According to rev-vdW-DF2, Co3Fe [Pmm2] (-1% equibiaxial strain in (001)) has a cell volume per atom of 10.6 Å3/atom. At the GFN1-xTB (tight binding) level, Al3P2As [Cc] shows a compression modulus of 70 GPa. At the LDA level, Ba2O3Pd [Immm] shows a density of states within about 0.2 eV of the Fermi energy of 0.158 states/eV per atom. According to PET-OMat-S (machine-learned potential), AlHfPd [F-43m] has a compression modulus of 108 GPa. According to PBEsol, Ge2LaPd2 [I4/mmm] (cell parameters taken from LaNi2Ge2) has an average nearest-neighbor distance of 2.545 Å and a ⟨dNN⟩ (Pd site, 4-fold coordination) of 2.436 Å. Experimentally, AlGaO3 (alloy, R-3c) has a band gap of 6.45 eV (film, XPS energy-loss onset). According to HSE06@PBE, AlGaO3 [Cm] (-1.5% equibiaxial strain in (001)) has a calculated VBM–CBM gap of 5.20 eV. When Mo0.25W0.75S2 (alloy, P63/mmc) is measured, the optical gap is 1.9 eV (1 layer, reflectance contrast at room temperature). According to HSE06, ordered Mo0.25W0.75S2 [R3m] (-2.25% (0001) biaxial strain, out-of-plane dimension fixed) has a calculated minimum vertical band gap of 2.026 eV. At the r²SCAN level, ordered AlAs0.5Sb0.5 [P3m1] (-3% (0001) biaxial strain, out-of-plane dimension fixed) (remark: without LO-TO splitting) shows a highest optical phonon frequency at Γ of 397 cm-1. According to SevenNet-0 (machine-learned potential), BGaNSb [P3m1] has a ΔEf of 0.02 eV/atom. In the lab, unstrained AuLuSn (F-43m) shows a volume of 23.58 Å³/atom (diffraction). According to PBE, half-Heusler AuLuSn (uniaxial strain ε = +0.8% along [001]) has a cell volume per atom of 24.5 Å3/atom. At the SCAN level, calcite (calcium carbonate) shows a calculated VBM–CBM gap of 5.71 eV. At the PET-OMat-S (machine-learned potential) level, Ga3B2N5 [I-4m2] (remark: without LO-TO splitting) shows a highest optical phonon frequency at Γ of 1002 cm-1. According to r²SCAN, PtGe (platinum monogermanide) [I-4m2] has a density of states within about 0.2 eV of the Fermi energy of 0.489 states/eV per atom. As measured, unstrained C (diamond, Fd-3m) has a highest zone-centre phonon of 1331 cm⁻¹ (Raman). According to PBE, lonsdaleite (C) [P63/mmc] (+2% biaxial strain in the (0001) plane, other dimensions held) (remark: without LO-TO splitting) has a highest optical phonon frequency at Γ of 1253 cm-1. According to PBEsol, GaAl7 [Cmmm] (-2% uniaxial strain along [010]) has a density of states within about 0.2 eV of the Fermi energy of 0.414 states/eV per atom. At the PBEsol level, LiGaGe-type lithium zinc antimonide shows a calculated minimum vertical band gap of 0.373 eV.